## rock-salt LiBr (Fm-3m)
GGA-PBEsol results
unit-cell parameter a: 5.411 angstrom
density: 3.641 g/cc
average nearest-neighbour interatomic distance: 2.705 angstrom
experiment: a = 5.5 Å (rock-salt, powder X-ray diffraction), density = 3.464 g/cm³ (298 K, given as specific gravity)

## tetragonal Li$_{2}$PdH$_{4}$ (I4/mmm), ε$_{biax}$ = -3% in the (001) plane
MACE-MPA-0 (machine-learned potential) results
cell volume per atom: 9.3 Å^3/atom

## hcp Cd, 4 GPa
SCAN results
density of states N(E) averaged over approximately E$_{F}$ ± 0.2 eV: 0.185 states/eV per atom
Fermi velocity averaged over the Fermi surface: 15.04 10⁵ m/s

## tetragonal Cu$_{2}$KSe$_{2}$ (I4/mmm)
r²SCAN results
remark: doubtful: it includes the strain energy of another functional's geometry
ΔH$_{f}$: -0.64 eV/atom

## rutile GeO$_{2}$
LAK results
theoretical band gap E$_{g}$: 2.25 eV
experiment: band gap = 4.6 eV (rutile, single crystal, spectroscopic ellipsometry)

## Li2ClF (P4/mmm)
r²SCAN results
theoretical band gap E$_{g}$: 7.32 eV

## tetragonal La$_{3}$Ge$_{2}$N$_{3}$O$_{4}$ (I-4m2)
r²SCAN results
remark: doubtful: the result may have an error that comes from the set-up or the analysis
average electron effective mass: 0.44 m_e

## B1 NaF, ε$_{biax}$ = +1.5% in the (111) plane
HSEsol results
theoretical band gap E$_{g}$: 8.24 eV
experiment: unstrained NaF (Fm-3m): band gap = 11.5 eV

## trigonal ordered WS$_{0.5}$Se$_{0.5}$Te (P3m1), ε$_{biax}$ = -1.5% in the (0001) plane
r²SCAN+D3(BJ) results
unit-cell parameter a: 3.328 angstrom
cell parameter along the c axis: 13.55 angstrom
density: 9.378 g/cc
average nearest-neighbour interatomic distance: 2.552 angstrom
minimum first-shell coordination distance d$_{min}$ of Te: 2.698 angstrom
distance from Te to its farthest first-shell neighbor: 2.705 angstrom

## SbI$_{3}$, two-dimensional (2D) nanosheet
HSE06@PBE results
E$_{vac}$ − E$_{CBM}$: 3.74 eV

## SnSe (P63/mmc)
MACE-MPA-0 (machine-learned potential) results
remark: doubtful: it includes the strain energy of another functional's geometry
ΔE (vs. Pnma phase): 48.41 meV per atom

## B1 ZrC, 20 GPa
DFT-LDA results
cell volume per atom: 11.6 Å^3/atom
experiment: ZrC (Fm-3m) at ambient pressure: volume = 12.98 Å³/atom (298 K, diffraction)

## diamond-cubic Sn
r²SCAN results
cell volume per atom: 35.4 Å^3/atom
experiment: volume = 34.19 Å³/atom (diffraction)

## monoclinic ordered Ge$_{0.75}$Si$_{0.25}$ (C2/m)
r²SCAN results
cell volume per atom: 22.2 Å^3/atom

## MoVS$_{4}$, two-dimensional (2D) nanosheet, +1.6% in-plane uniaxial strain perpendicular to the shortest lattice vector, other dimensions fixed
GGA-PBEsol results
density of states N(E) averaged over approximately E$_{F}$ ± 0.2 eV: 0.518 states/eV per atom
ΔE vs. the undeformed cell: 2.456 meV per atom
2D uniaxial stress σ (positive in tension): 1.785 N/m

## laffittite (AgHgAsS$_{3}$), ε$_{biax}$ = +1.6% in the (010) plane
DFT-LDA results
theoretical band gap E$_{g}$: 1.20 eV
experiment: unstrained AgHgAsS3 (Cc): optical gap = 1.9 eV (at an unstated temperature)

## orthorhombic Ba$_{2}$Mn$_{3}$As$_{4}$ (I222)
GGA-PBE results
unit-cell parameter a: 5.875 angstrom
b-axis lattice constant: 11.79 angstrom
cell parameter along the c axis: 12.45 angstrom

## orthorhombic CaCO$_{3}$ (Pnma), ε$_{biax}$ = +2.4% in the (001) plane
r²SCAN results
average electron effective mass: 1.40 m_e

## orthorhombic Fe$_{2}$CoNi (Pmmm), +2% biaxial strain in (001), no Poisson relaxation
EAM (force field) results
ΔE vs. the undeformed cell: 9.041 meV per atom
⟨σ$_{∥}$⟩ (tension positive): 6.077 GPa

## FeB-type YPt (Pnma)
GGA-PBE results
theoretical band gap E$_{g}$: 0.00 eV

## cubic Mn$_{3}$Ga (Pm-3n)
SevenNet-l3i5 (machine-learned potential) results
remark: not the ground state
ΔH$_{f}$: -0.14 eV/atom

## ZnGeCl6, sheet, on the lattice of ZnGeBr6
PBE0@PBE results
theoretical minimum vertical band gap: 4.448 eV

## tetragonal Al$_{2}$GaAs$_{3}$ (I-4m2), ε$_{biax}$ = +3% in the (110) plane
SCAN results
average electron effective mass: 0.09 m_e

## orthorhombic MgZnSiO$_{4}$ (I2$_{1}$2$_{1}$2$_{1}$), sheared by +3% between the [010] and [100] axes
PBEsol+D3 results
theoretical minimum vertical band gap: 3.536 eV

## triclinic ordered Rb$_{0.5}$K$_{0.5}$AsF$_{6}$ (P-1), ε$_{biax}$ = +1.6% in the (001) plane
GGA-PBEsol results
ΔE vs. the undeformed cell: 0.643 meV per atom
⟨σ$_{∥}$⟩ (tension positive): 0.396 GPa

## tetragonal Ca$_{2}$RuNbO$_{6}$ (I4/m), at the lattice parameters of Sr$_{2}$RuNbO$_{6}$
DFT-LDA results
net magnetic moment μ: 0.10 μB/atom

## monoclinic CaPbHfTiO$_{6}$ (Pm), 6 GPa
GLLB-SC results
remark: doubtful
reciprocal of the direction-averaged inverse hole effective mass: 0.976 m_e

## monoclinic HfMn$_{3}$Fe$_{3}$Ge$_{6}$ (P2)
PET-OMat-S (machine-learned potential) results
cell volume per atom: 14.0 Å^3/atom

## tetragonal ordered Ge$_{0.5}$Si$_{0.5}$O$_{2}$ (I4$_{1}$md), ε$_{biax}$ = -1% in the (001) plane
rigid-ion Morse (force field) results
ΔE vs. the undeformed cell: 2.598 meV per atom
⟨σ$_{∥}$⟩ (tension positive): -4.770 GPa

## VOCl, two-dimensional (2D) nanosheet, -2% equibiaxial in-plane strain
GGA-PBEsol results
work function Φ: 5.06 eV

## rhombohedral HfSiC$_{2}$ (R3m)
HSE06@PBE results
theoretical minimum vertical band gap: 2.152 eV

## In2GaAlO6 (R3)
GGA-PBE results
cell volume per atom: 11.2 Å^3/atom